Simulation summary

When TaN (P6/mmm) is measured, the volume is 11.31 Å³/atom (diffraction). When δ-TaN (Fm-3m) is calculated with MACE-MPA-0 (machine-learned potential), the V/N is 11.0 A^3/atom. When Y3GaC (Pm-3m) is calculated with DFT (r2SCAN), the ρ is 5.057 g/cm3, the mean NN distance is 2.628 angstrom, the a-axis length is 4.855 angstrom and the ⟨d<sub>NN</sub>⟩ (Ga site, 12-fold coordination) is 3.433 angstrom. When TaTiWMo (No. 59) (-1.5% uniaxial deformation along [100]) is calculated with DFT (r2SCAN), the distance from tantalum to the furthest atom in its first coordination sphere is 2.810 angstrom and the average Poisson strain is 0.537 %. We ran DFT (LDA) on Pb<sub>3</sub>HgS<sub>4</sub> (No. 166) and found that its directionally averaged hole effective mass (harmonic mean) is 0.339 m_0.